DFT results

formula & space group & system & theory & remark & mean atomic volume [A^3/atom] & measured \\
\hline
monoclinic InSe & - & - & PET-OMat-S+D3(BJ) (machine-learned potential) & doubtful: it relaxed to a cell whose proportions differ from the given one's by over 8% & 25.3 & - \\
MgZn4 & I4/m, tetragonal & - & DFT-LDA & - & 14.9 & - \\
BaAg2Zn & R-3m, rhombohedral & - & HSE06 hybrid DFT & - & 27.3 & - \\
Cs2ZrCl6 & P-3m1, trigonal & +1% [1-100] uniaxial strain & HSE06 hybrid DFT & - & 33.1 & unstrained Cs2ZrCl6 (Fm-3m): volume 31.31 Å³/atom (diffraction) \\
VIrCo & P63/mmc, hexagonal & +0.75% (0001) biaxial strain & DFT-LDA & - & 12.0 & - \\
TaCo2Cu & P4/mmm, tetragonal & - & SG4 & - & 12.0 & - \\
Ta3MoC4 & Pmmm, orthorhombic & - & DFT-LDA & - & 10.6 & - \\
Cs2NiF5 & P4/mmm & - & HSE06 hybrid DFT & - & 21.5 & - \\
Ga5PAs4 & I-4m2, tetragonal & - & r2SCAN meta-GGA & - & 22.2 & - \\
TaNbCo2Si2 & P-4m2, tetragonal & - & DFT (PBEsol) & - & 14.4 & - \\
Cd2HgS2Te & Imm2 & +3% biaxial strain in the (010) plane & DFT (PBEsol) & - & 28.6 & - \\
CaAuP & Cmcm, orthorhombic & - & CAM-B3LYP & - & 21.2 & CaAuP (P63/mmc): volume 20.47 Å³/atom (diffraction) \\
La2Ti2O7 & C2/m, monoclinic & - & r2SCAN meta-GGA & - & 16.5 & La2Ti2O7 (P21): volume 12.65 Å³/atom (diffraction) \\
Ga2Al3P5 & R3m, rhombohedral & - & PET-OMat-S+D3(BJ) (machine-learned potential) & - & 20.2 & - \\
Y2IrAuC & P4/mmm & - & rMS-RPBEl & - & 19.4 & - \\
Mo2Ga & I4/mmm, tetragonal & - & DFT-LDA & - & 14.7 & - \\
CsRb3Mg4Bi4 & I4mm, tetragonal & - & HSE06 hybrid DFT & - & 36.9 & - \\
C15 NbCr2 & Fd-3m & +1.2% uniaxial strain along [110] & HSE06 hybrid DFT & doubtful: this method may have relaxed the cell to another structure than the given one & 13.4 & unstrained NbCr2 (Fd-3m): volume 14.13 Å³/atom (diffraction) \\
AlInSSe2 & Cc, monoclinic & - & AM05 & - & 26.6 & - \\
NaLiS & F-43m, cubic & - & PBEsol+D3(BJ) & - & 18.4 & - \\
La3InCu4O8 & R-3m, rhombohedral & - & r2SCAN meta-GGA & - & 17.0 & - \\
Ir & R-3m, rhombohedral & - & PET-OMAD-S (machine-learned potential) & - & 14.0 & Ir (Fm-3m): volume 14.15 Å³/atom (diffraction) \\
MgY2Ag & Fm-3m, cubic & - & PET-OMat-S (machine-learned potential) & - & 25.7 & - \\
Ba2SnO4 & Pbam, orthorhombic & - & HSE06 hybrid DFT & - & 16.7 & Ba2SnO4 (I4/mmm): volume 16.17 Å³/atom (diffraction) \\
BaRh2Ge2 & I4/mmm & - & BEEF-vdW & - & 21.8 & - \\
RbCs2K2F5 & C2/m & - & r²SCAN0 & - & 22.5 & - \\
half-Heusler LiAlSn & F-43m & - & DFT (PBEsol) & - & 21.6 & - \\
Sc2ZrIn & P4/mmm, tetragonal & - & optB88-vdW & - & 22.9 & - \\
TaCrC & P3m1 & -0.75% biaxial strain in the (11-20) plane & PET-OMat-S (machine-learned potential) & - & 11.8 & - \\
CrNb2CN2 & Immm, orthorhombic & +1.5% (010) biaxial strain & r2SCAN meta-GGA & - & 10.6 & - \\
Ba2CuAgCd2S5 & Cm, monoclinic & +1.5% (001) biaxial strain & r2SCAN meta-GGA & - & 24.2 & - \\
HfCuRhIn & F-43m, cubic & - & DFT-LDA & - & 15.8 & - \\